Experiment gives Ba2In2O5 (Ima2) an optical gap of 2.94 eV (at an unstated temperature, by diffuse reflectance spectroscopy, on a polycrystal). With DFT-HSE06, we obtain for brownmillerite barium indium oxide a calculated minimum direct band gap of 2.19 eV.
Calculations on CsSc6Te8 in P2/m with DFT-r2SCAN (remark: the magnetic order is undecided) yield a largest site-resolved magnetic moment of 0.15 Bohr magnetons, a magnetization of 0.00 T, a magnitude of the spin polarisation P at the Fermi energy of 0.00 % and a lowest energy among non-FM spin configurations, referenced to FM of -4 meV per magnetic atom.
With DFT-PBEsol, we obtain for tetragonal BaAl5Si2 in P4/mmm a volume of 20.5 A^3/atom.
Calculations on the (010) surface of NaBiTiO4 in Pca21 with r2SCAN+rVV10 yield a semi-local DFT electron affinity (EA) of 2.19 eV and an ionization potential (semilocal DFT) of 5.20 eV.
With DFT-r2SCAN, we obtain for the (210) surface of Zr3In in Pm-3n a surface energy σ of 1.73 J m⁻².
Calculations on a neutral V_{Nb} center in hexagonal LiNbO2 (lithium niobite) in P63/mmc (Nb-rich chemical potentials) with DFT-r2SCAN yield an energy of formation of 3.79 eV.
Calculations on triclinic KZn7Pd7VF48 in P1 with r2SCAN0 yield a net magnetization of 0.00 μB/atom.
Calculations on the (001) surface of SnNb2SeS4 in P-1 with r2SCAN+rVV10 yield a surface energy σ of 0.20 J m⁻².
Calculations on Y3Pd3Ga8 in Immm with DFT-r2SCAN yield a theoretical density of 7.53 g/cm^3, an energy above the convex hull of competing phases of -1 meV/atom, a cohesive energy of the solid of 4.16 eV/atom and a DOS at the Fermi level of 0.37 per eV per atom.
Calculations on the (111) surface of TaWSi3P in Amm2 with DFT-r2SCAN yield a surface energy σ of 1.58 J m⁻².
With r2SCAN+rVV10, we obtain for the (311) surface of cubic Li4RhIrPd8Ag6In12 in F-43m a surface energy σ of 1.28 J m⁻².
Calculations on Cs15NaPd8I16Cl32 in C2 with HSEsol yield a theoretical density of 4.26 g/cm^3 and an energy above the convex hull of competing phases of 13 meV/atom.